Computed values

PET-OMAD-S (machine-learned potential) gives RbBaCl3 (P4/mbm) a volume of 37.7 Å³/atom.
r2SCAN meta-GGA predicts that Mo2Co (I4/mcm) has a volume of 13.8 Å³/atom.
GGA-PBEsol gives GaP₂Zr₆ (No. 189) a volume of 18.8 Å³/atom.
PBE0 predicts that Mg₄RbSb₃ (No. 123) (under uniaxial strain of +1% in the [001] direction) has a volume of 31.5 Å³/atom.
r2SCAN meta-GGA gives Al2SSe2 (Cc) (-1% uniaxial strain along [001]) a volume of 24.2 Å³/atom.
r2SCAN meta-GGA gives AlF₃Nb (No. 221) a volume of 15.5 Å³/atom.
r2SCAN meta-GGA gives Mg2Hg2ZnSe5 (I-4m2) a volume of 26.8 Å³/atom.
PET-OMat-S (machine-learned potential) gives Pb₃SeTe₂ (No. 65) (under 2 GPa) a volume of 29.2 Å³/atom.
vdW-DF3-opt1 gives Br₆Tl₂W (No. 225) a volume of 28.9 Å³/atom.
vdW-DF3-opt1 gives LaV2Si2C (P4/mmm) a volume of 15.2 Å³/atom.
SevenNet-l3i5 (machine-learned potential) gives YbGa2Al2 (I4/mmm) a volume of 19.8 Å³/atom.
HSE06+D3 gives SSb₃ScSe₄Te (No. 6) (under 4.5 GPa) a volume of 24.5 Å³/atom.
PET-MAD-S 1.6 (machine-learned potential) gives La2Ir3GaSi4 (P-4m2) (at 6 GPa) a volume of 17.1 Å³/atom.
r2SCAN meta-GGA gives As₃Be₄Na (No. 166) a volume of 16.0 Å³/atom.
GGA-PBEsol gives Pt₅Ta₃ (No. 65) a volume of 15.7 Å³/atom.
GGA-PBEsol predicts that Cu₂InLuNi₂ (No. 115) has a volume of 14.2 Å³/atom.
GGA-PBEsol gives wolframite-type GaTaO4 (P2/c) (+2% biaxial strain in the (010) plane) a volume of 10.8 Å³/atom.
HSEsol predicts that Hf₅Pb (No. 65) has a volume of 22.0 Å³/atom.
WC gives CoIrPb₂ (No. 123) a volume of 18.2 Å³/atom.
HSE12 predicts that Cu₂In₃Si₂ (No. 12) (remark: doubtful: it relaxed to a cell whose proportions differ from the given one's by over 8%) has a volume of 18.8 Å³/atom.
GGA-PBEsol predicts that HgO₅Pb₄ (No. 87) has a volume of 17.0 Å³/atom.
MACE-MPA-0 (machine-learned potential) predicts that Cr₄Ta₅W (No. 123) has a volume of 15.4 Å³/atom.
PET-MAD-S 1.6 (machine-learned potential) gives BiGaIn₄P₄ (No. 160) (ε_biax = -2% in the (0001) plane) a volume of 26.0 Å³/atom.
r2SCAN meta-GGA predicts that hollandite O₂Ti (No. 87) has a volume of 12.9 Å³/atom. Measurements on O2Ti (P42/mnm) find a volume of 10.39 Å³/atom (diffraction).